Simulation summary

## trigonal RbInBiH (space group P3m1), on the lattice of RbGaBiH
GGA-PBEsol results
ΘD (elastic): 168.2 K

## Mn2PtPdNi4 (space group Pmm2)
rMS-RPBEl results
remark: doubtful: it includes the strain energy of another functional's geometry
ΔEf: -0.26 eV atom⁻¹

## tetragonal ScPb₂TaO₆ (space group I4/m), at 6 GPa
optB88-vdW results
calculated E_gap: 2.43 eV

## PbCd3SeTe3 (space group Pmm2)
GGA-PBEsol results
remark: doubtful
harmonic mean of the directional hole effective masses: 0.848 mₑ

## trigonal RbCdBiBr₆ (space group P312)
HSE results
elastic stiffness c33: 10.63 GPa
elastic stiffness c44: 4.46 GPa
Poisson's ratio (Hill): 0.327
longitudinal sound velocity vl (polycrystalline): 2.077 km/s
speed of sound (shear waves, polycrystal): 1.054 km/s
ΘD (elastic): 103.1 K

## BiNiO3 (space group R3c), -1% uniaxial strain along [0001]
HSE results
calculated E_gap: 0.00 eV
experimental value: unstrained BiNiO3 (triclinic distorted perovskite, P-1): band gap 1.1 eV (powder, soft X-ray emission and absorption)

## Co3Ru (space group P-6m2)
GGA-PBEsol results
average volume per atom: 11.2 Å³/atom

## rhombohedral Zr₅Zn₂C₃ (space group R-3m)
optB86b-vdW results
calculated E_gap: 0.00 eV